| formula | symmetry | system | method | remark | ω_max(Γ) [1/cm] | lab value |
|---|---|---|---|---|---|---|
| tetragonal Zn2PBr | I-42d, #122 | -1.5% axial strain in the [001] direction | DFT (r2SCAN) | without LO-TO splitting | 412 | - |
| cubic CaF2 | Fm-3m, #225 | biaxial ε∥ = +1%, (110) plane | DFT-PBEsol | without LO-TO splitting | 317 | unstrained CaF2 (fluorite, Fm-3m): highest zone-centre phonon 323 cm⁻¹ (single crystal, 300 K, Raman spectroscopy) |
| monoclinic Zn10AuPd | C2/m, #12 | - | DFT-PBEsol | without LO-TO splitting | 210 | - |
| Nb5Mo3 | P4/mmm | - | PET-OMat-S (machine-learned potential) | without LO-TO splitting | 246 | - |
| tetragonal CdHf5 | P4/mmm, #123 | +2% axial strain in the [100] direction | SevenNet-l3i5 (machine-learned potential) | without LO-TO splitting | 127 | - |
| cubic NbGaO4 | F-43m, #216 | - | SevenNet-0 (machine-learned potential) | without LO-TO splitting | 981 | - |
| rhombohedral Ta2CSe2 | R-3m, #166 | - | r²SCAN+D3(BJ) | without LO-TO splitting | 583 | - |
| triclinic BiSb3Nb4O16 | P1, #1 | - | DFT (r2SCAN) | without LO-TO splitting | 898 | - |